In2Ga2S3Se (R3m), neutral S-on-In antisite (site 2 of 2), 32-atom cell by r2SCAN50 (remark: doubtful) → theoretical widest gap near the Fermi level 3.383 eV
ordered PbS₀.₅Se₀.₂₅Te₀.₂₅ (P1̄), point defect Bi(Te), 1 in 4 by mTASK → theoretical widest gap near the Fermi level 1.349 eV, theoretical gap between filled and empty levels 0.000 eV
Sr2OsO6 (P-3), Sc substituting for Sr, 1 in 6 by DFT (PBEsol) → net spin moment of the cell 0.999 μB, largest spin moment on one atom 0.204 μB
Rh₃IrCa₂ (R3̄m), point defect V(Rh)×, 24-atom cell, from the pure elements by r2SCAN-L (remark: doubtful: it includes the strain energy of another functional's geometry) → defect formation energy 1.38 eV
BaSr3Hf2Se8 (Pm) by HSE06 hybrid DFT → energy of formation -1.85 eV per atom
MnFe2Ni (R-3m) by DFT (PBEsol) (remark: doubtful) → density of states within about 0.2 eV of the Fermi level 1.291 states/eV per atom, mean Fermi velocity 2.922 10⁵ m/s, spin polarisation near the Fermi level -8.53 %, shear modulus (Hill average) 136.1 GPa, Young's modulus (Hill average) 338.6 GPa, elastic constant C11 450.8 GPa
AuFr₅Br₄ (I4/mmm) by DFT (PBEsol) → energy of formation -1.46 eV per atom
IrSF (P3m1), two-dimensional structure, 2 layers by HISS → theoretical band gap 2.78 eV
L21 GaMnCo₂ (110), 8.0 Å film by rSCAN (remark: doubtful: it includes the strain energy of another functional's geometry) → surface energy 2.22 J/m²
Y₆PAs₅ (C2/m), point defect V(As)× (site 1 of 3), 36-atom cell, from the pure elements by r2SCAN+D3(BJ)-ATM → defect formation energy 3.80 eV
InAuPdY (F4̄3m), point defect Y(In)×, 32-atom cell, from the pure elements by DFT (PBEsol) → defect formation energy -0.21 eV
ordered GaAs₀.₈₇₅Sb₀.₁₂₅ (P3m1), point defect V(As)× (site 4 of 7), 48-atom cell, from the pure elements by r2SCAN meta-GGA (remark: doubtful) → defect formation energy 3.54 eV
MgC₂O₄ (P2₁/c), point defect Ca(Mg), 1 in 4 by HSE06 hybrid DFT → theoretical widest gap near the Fermi level 5.249 eV, theoretical gap between filled and empty levels 5.249 eV
Nb3CN2 (Immm), (001) surface, 14.1 Å film by r2SCAN meta-GGA → mean distance to the nearest neighbour 2.138 Å, distance between the film's outermost nuclei 12.53 Å, shortest distance between two atoms 2.051 Å
AlPbO₃ (Pm3̄m) by MACE-MPA-0 (machine-learned potential) → volume 11.3 Å³ per atom
Hf4GaSnN2 (P-6m2), (11-20) surface, 4.8 Å film by HSE12s → theoretical band gap 0.00 eV
AlGa₅N₆ (C222), point defect Nᵢ×, 24-atom cell by r2SCAN meta-GGA → net spin moment of the cell 1 μB, largest spin moment on one atom 0.397 μB
B2 AlIr, point defect Mo(Ir), 12.5% Mo by vdW-DF3-opt2 → density of states within about 0.4 eV of the Fermi level 0.382 states/eV per atom
Au₄K₂AsPSe₈ (P222) by SevenNet-l3i5 (machine-learned potential) (remark: doubtful: it relaxed to a cell whose proportions differ from the given one's by over 8%) → highest zone-centre vibration of the computed cell 352.7 cm⁻¹
thortveitite-type V₂Zn₂O₇ by LC-ωPBE → theoretical band gap 8.60 eV
scheelite WCaO₄ by PET-OMat-S (machine-learned potential) → volume 13.6 Å³ per atom [observed: volume 13.02 Å³/atom (298 K, diffraction)]
Sc3Hf2Sb3 (P63/mcm), Bi substituting for Sb, 1 in 12 by HSE06 hybrid DFT (remark: doubtful: it includes the strain energy of another functional's geometry) → substitution energy 0.90 eV
PdTa₂ (010) (Fmmm), 12.8 Å film by r2SCAN+SOC → work function 4.29 eV
ZnCo₂Ge (110) (P4/mmm), 10.0 Å film by r2SCAN+rVV10 → surface energy 1.71 J/m²
InZnF₅ (C2/c), point defect Se(F) (site 1 of 3), 1 in 20 by GAM → net spin moment of the cell 0.999 μB, largest spin moment on one atom 0.542 μB
rhombohedral FeLaO₃ by HSE06 hybrid DFT (remark: doubtful) → theoretical band gap 1.87 eV
Ta₂Ba₃NaO₉ (P3̄m1) by DFT (PBEsol) → lattice constant a 5.844 Å, lattice constant c 7.277 Å
Zn₂ScSbO₆ (R3), point defect Sb(Sc)×, 40-atom cell, from the pure elements by r2SCAN meta-GGA (remark: doubtful) → defect formation energy 7.89 eV
α-V₂O₅ by rVV10 → volume 12.9 Å³ per atom [observed: volume 12.65 Å³/atom (diffraction)]
In₄AuPd₅ (P4/mmm), point defect V(Pd)× (next to 4 Au, 4 In and 6 Pd), 40-atom cell, from the pure elements by r2SCAN meta-GGA → defect formation energy 0.88 eV
ordered Ga₀.₂₅Al₀.₇₅P₀.₂₅As₀.₇₅ (P3m1), point defect Cuᵢ×, 32-atom cell by r2SCAN meta-GGA → largest shift of a host atom 0.068 Å
Sc2Ru3Al (Cmmm) by HSE06 hybrid DFT → density of states within about 0.2 eV of the Fermi level 0.536 states/eV per atom